Computed values

Q: What does r²SCAN give for neutral Zr_{Ni} in CuNi2Zr [I4/mmm, No. 139] (32-atom host supercell, chemical potentials taken from the elemental phases)?
A: The defect formation enthalpy ΔHf is 2.0 eV.

Task: estimate the PBEsol result for Sn2ZnTm(101) surface [P4/nmm, No. 129] (film thickness 4.0 Å).
Answer: work function Φ 3.8 eV

Q: What does HSE06 give for Mg2Ba2Sb2O [P6_3/mmc, No. 194]?
A: The calculated widest gap in the density of states around EF is 1.405 eV and the calculated electronic gap between occupied and empty levels is 1.405 eV.

Task: estimate the HSE06 result for ZnPdSr2 [R3m, No. 160] (remark: doubtful).
Answer: Fermi velocity averaged over the Fermi surface 5.480 10⁵ m/s

Q: What does HSE03 give for ZrGeSSe3 [Cmc2_1, No. 36]?
A: The calculated energy gap is 1.2 eV.

Q: What does HSE06 give for Pb4S2SeTe [Pm, No. 6]?
A: The calculated widest gap in the density of states around EF is 0.681 eV and the calculated electronic gap between occupied and empty levels is 0.681 eV.

Q: What does RS-DDH give for AlAgTe2 [I-42d, No. 122]?
A: The calculated widest gap in the density of states around EF is 2.011 eV and the calculated electronic gap between occupied and empty levels is 2.011 eV.
In the lab, it shows a band gap of 2.3 eV.

Q: What does r²SCAN give for Ru2Os7As6 [R3, No. 146]?
A: The crystal density is 14.22 g cm⁻³, the mean nearest-neighbour distance is 2.437 Å, the a-axis lattice constant is 6.927 Å, the lattice parameter c is 16.73 Å, the average distance from Ru to its 4 nearest neighbors is 2.405 Å and the average distance from Os to its 4 nearest neighbors is 2.501 Å.

Task: estimate the r²SCAN result for Pb3SnOs4V4Li4 [P-43m, No. 215] (remark: doubtful).
Answer: conduction-band effective mass 0.81 m₀

Task: estimate the PBEsol result for F_{O} (next to 6 Ba) in NiBa3O5 [I4/mcm, No. 140] (sublattice concentration 1/20).
Answer: DOS within ~0.4 eV of EF 0.549 states/eV per atom, electron spin polarization in an energy window around EF -19.98 %, net spin magnetization integrated over the cell 14.96 Bohr magnetons and largest local magnetic moment (spin contribution) 1.827 Bohr magnetons

Task: estimate the LDA result for RbK5Br6 [Cm, No. 8].
Answer: ΔEf -2.1 eV/atom

Task: estimate the BLYP result for Ge_{In} (site 2 of 2) in InBP2 [R3m, No. 160] (sublattice concentration 1/8).
Answer: DOS within ~0.4 eV of EF 0.150 states/eV per atom

Q: What does LDA give for Sc2Se(100) surface [Pnma, No. 62] (film thickness 7.2 Å)?
A: The work function Φ is 3.6 eV.

Task: estimate the r2SCAN+D3(BJ) result for P substituting for S (site 2 of 2) in In5GaSe4S2 [P3m1] (1 in 6).
Answer: net spin magnetization integrated over the cell 1 Bohr magnetons and largest local magnetic moment (spin contribution) 0.320 Bohr magnetons

Task: estimate the PBEsol result for Ni2CoWSi5 [P3m1, No. 156].
Answer: DOS within ~0.2 eV of EF 0.278 states/eV per atom, arithmetic mean of the Voigt and Reuss shear moduli 84.18 GPa, VRH Young's modulus 219.2 GPa, C11 293.6 GPa, C12 131.2 GPa and C13 123.8 GPa

Q: What does MVS give for Al7Co2Fe2 [C2/m, No. 12]?
A: The net magnetization is 0.5 μB per atom.

Task: estimate the SevenNet-0+D3(BJ) (machine-learned potential) result for Sb2OSTe [C2/m, No. 12].
Answer: arithmetic mean of the Voigt and Reuss shear moduli 10.84 GPa, VRH Young's modulus 28.22 GPa, highest Γ-point phonon frequency of the simulation cell 536.0 cm⁻¹ and polycrystalline Poisson's ratio ν (Hill average) 0.302

Q: What does r2SCAN+SOC give for CuAgHf2(110) surface [P4mm, No. 99] (film thickness 9.4 Å)?
A: The work function Φ is 4.3 eV.

Q: What does HSE06 give for Mn3Ta2Hf(110) surface [P4/mmm, No. 123] (film thickness 6.5 Å)?
A: The DOS within ~0.2 eV of EF is 0.583 states/eV per atom, the electron spin polarization in an energy window around EF is -37.07 % and the largest local magnetic moment (spin contribution) is 3.483 Bohr magnetons.

Task: estimate the r²SCAN result for Au4PdCa5 [P4/mmm, No. 123].
Answer: ΔEf -0.8 eV/atom

Task: estimate the MS0 result for Rh_{In} in CsCl-type InPd (25% Rh doping).
Answer: DOS within ~0.4 eV of EF 0.627 states/eV per atom

Task: estimate the PBEsol result for neutral V_{Al} (site 6 of 6) in Al3NP2 [P3m1, No. 156] (48-atom host supercell) (remark: doubtful: the moment doesn't fit the electron count, so bands are partly filled on this k-mesh).
Answer: net spin magnetization integrated over the cell 1.833 Bohr magnetons and largest local magnetic moment (spin contribution) 0.353 Bohr magnetons

Q: What does PBEsol give for a (010) thin film of BiSb3Te6 (with a thickness of about 8 Å, orientation given in the ordered crystal's own axes)?
A: The a-axis lattice constant is 12.56 Å, the cell length b is 13.06 Å, the mean nearest-neighbour distance is 2.857 Å and the separation of the outermost nuclei along the surface normal is 7.733 Å.

Task: estimate the SCAN result for Rh5Si3 [Pbam, No. 55].
Answer: DOS within ~0.4 eV of EF 0.448 states/eV per atom